Compound	Space group	System	Method	Remark	Highest zone-center phonon frequency [cm⁻¹]	experiment
zinc-blende InP	F-43m	+1.2% shear strain between [110] and [001]	Vashishta (force field)	without LO-TO splitting	322	InP (F-43m): highest zone-centre phonon 304 cm⁻¹ (at room temperature, by Raman scattering, on a single crystal)
monoclinic TaGaCl8	P2	-	PET-OMat-S+D3(BJ) (machine-learned potential)	without LO-TO splitting	414	-
orthorhombic Ti2SnPb3O9	Pmm2	-	GGA-PBEsol	without LO-TO splitting	746	-
cubic SnTlF3	Pm-3m	-	SevenNet-l3i5 (machine-learned potential)	without LO-TO splitting	157	-
rhombohedral B7P3Sb4	R3m	-	PET-MAD-S 1.6+D3(BJ) (machine-learned potential)	without LO-TO splitting	790	-
orthorhombic Ga2LiNaSe4	C2221	-	GGA-PBEsol	without LO-TO splitting	302	-
cubic Cd2AgAu	Fm-3m	-	LDA	without LO-TO splitting	151	-
Hg5SeTe4	R3m	-	Stillinger-Weber (force field)	without LO-TO splitting	201	-